DFT results

Formula	Symmetry	System	Functional	Remark	Volume [Å³ per atom]	experiment
defect pyrochlore SnPbO3	-	at 6 GPa	DFT-PBEsol	-	14.3	SnPbO3 (Fd-3m) at ambient pressure: volume 15.39 Å³/atom (diffraction)
Hg2CdMgSe4	P3m1, No. 156	-3% biaxial strain in the (0001) plane	DFT (LDA)	-	26.4	-
orthorhombic ZrCaO3	Pnma, No. 62	-	rigid-ion Morse (force field)	-	12.9	volume 12.87 Å³/atom (diffraction)
BiTl2O5	C2/c, No. 15	-	DFT-r2SCAN	-	15.3	-
MoSi3C4	Fmm2, No. 42	Aem2 order	DFT-r2SCAN	-	11.3	-
AlSnMn2	P4/mmm, No. 123	-	DFT-PBEsol	-	14.4	-
Co4Pt4Ge	I4/mmm, No. 139	-	DFT (LDA)	-	12.6	-
VTiHfTe6	P3m1, No. 156	-	rev-vdW-DF2	-	27.0	-
zinc-blende BeSe	F-43m, No. 216	-	DFT-PBEsol	-	16.9	-
TaKO2	P63/mmc, No. 194	-	DFT-HSE06	-	12.5	-
Cu2SrSiS4	P-42c, No. 112	at 3 GPa	DFT-PBEsol	-	19.8	-
PdAuAg2	P-3m1	-	DFT (LDA)	-	18.8	-
Ni4CoFe2	Imm2, No. 44	-	EAM (force field)	-	11.1	-
CuBa2Si2O7	P-421m, No. 113	at 6 GPa	r²SCAN+rVV10	-	14.3	CuBa2Si2O7 (P-421m) at ambient pressure: volume 15.19 Å³/atom (diffraction)
Ti3Nb2N5	P-6m2, No. 187	-	DFT-PBEsol	-	10.0	-
ReIr8	I4/mmm	-	HSE12	-	14.0	-
MoV4Ti	Cmmm, No. 65	-	PET-OMat-S (machine-learned potential)	-	14.4	-
Ag3AsO4	P-43n, No. 218	-2% biaxial strain in the (001) plane	DFT-PBEsol	-	14.0	unstrained Ag3AsO4 (P-43n): volume 14.31 Å³/atom (diffraction)
C10H2CuF12O4	P-1	at 2 GPa	r²SCAN+D3(BJ)-ATM	-	10.3	C10H2CuF12O4 (P-1) at ambient pressure: volume 12.02 Å³/atom (100 K, diffraction)
SnS2	Fd-3m	-	PBEsol+D3(BJ)	-	22.4	-
Pt2CoCr	P4/mmm, No. 123	+1.5% biaxial strain in the (001) plane	DFT-HSE06	doubtful: the cells may be in different spin or electronic states, so their differences needn't come from the stated change	14.5	unstrained Pt2CoCr (P4/mmm): volume 13.66 Å³/atom (diffraction)
Au2Nb3	I4/mmm, No. 139	-0.5% biaxial strain in the (001) plane	DFT-r2SCAN	-	17.6	unstrained Au2Nb3 (I4/mmm): volume 17.34 Å³/atom (diffraction)
RbVOBr4	C2	-	r²SCAN+D3(BJ)	doubtful: two programs disagree under rev-vdW-DF2	27.8	-
SnRhTiLi	F-43m, No. 216	-	DFT-HSE06	-	15.1	-
Ru2ReY2	Immm, No. 71	-	HSE12	-	20.0	-
C3H9Br2ITe	C2/c, No. 15	-	DFT-r2SCAN	-	16.7	-
InSb	Cmcm	+2% biaxial strain in the (100) plane	DFT (LDA)	-	28.0	unstrained InSb (F-43m): volume 34.12 Å³/atom (diffraction)
Zn6AuRuSr2	C2/m, No. 12	-	PET-MAD-S 1.6 (machine-learned potential)	doubtful	22.0	-
ZnBa2SeO6	Fm-3m, No. 225	+2.4% uniaxial strain along [001]	SevenNet-0 (machine-learned potential)	-	13.3	-
ordered Mo0.75W0.25Te2	Imm2, No. 44	-0.8% uniaxial strain along [100]	rev-vdW-DF2	-	25.3	-
Sn2Ge2As3P	C2, No. 5	-	MACE-MPA-0 (machine-learned potential)	-	25.9	-
InCuRhZr	F-43m, No. 216	-	DFT-r2SCAN	-	16.8	-